Computed values

Compound, Space group, Case, Method, Remark, Result, lab value
Hf4AuIn3, I4/mmm, -, BEEF-vdW, -, cell volume per atom 21.2 Å³ per atom, -
Ti4MoCu3, P4/mmm, "-2.4% uniaxial strain along [100], other dimensions held", PBEsol, -, net magnetic moment μ 0.21 Bohr magnetons per atom, -
HfV2Ta6C6, Immm, -, PBEsol, -, formation energy from the elements -0.60 eV atom⁻¹, -
MnCu2Sn, I4/mmm, -, BLYP, not the ground state, density of electronic states g(E) within roughly 0.4 eV on either side of the Fermi level 0.460 states/eV per atom; largest on-site spin moment 3.337 μ_B, "MnCu2Sn (Heusler, Fm-3m): ordered moment = 4.1 μB (for Mn)"
C8H6Cl2N2, Pca2_1, -, HSE06+D3, -, computed bandgap 4.17 eV, "optical gap = 3.8 eV (single crystal, along b, 294 K, polarized transmittance)"
Pb2SeTe, -, 2D sheet, HSE12, -, computed bandgap 1.49 eV, -
SnBr2, Pnma, -1.5% uniaxial strain along [001], evGW@r²SCAN, -, computed bandgap 3.82 eV, "unstrained SnBr2 (Pnma): band gap = 3.5 eV (single crystal, 300 K, optical absorption)"
LiCe2OsO6, P2_1/c, -, HSE06, -, computed bandgap 1.16 eV, -
orthorhombic Sb2Se3, Pnma, -, TASK, -, computed Eg (direct) 1.698 eV, "smallest direct gap = 1.17 eV (orthorhombic, 298 K)"
In2MnSn2S6, C2/m, -, MACE-MPA-0 (machine-learned potential), -, VRH shear modulus G 20.13 GPa; Young's modulus E in the Hill approximation 52.23 GPa; Hill-averaged Poisson ratio 0.297; longitudinal sound speed in the polycrystalline material 3.911 km s⁻¹; isotropic aggregate VS 2.100 km s⁻¹; ΘD (elastic) 243.3 K, -
CsTaBr3, P6_3/mmc, -, PET-MAD-S 1.6 (machine-learned potential), -, bulk modulus 21 GPa, -
Pb2Cd2S3Te, Amm2, -, GLLB-SC, -, electron effective mass 0.40 m₀, -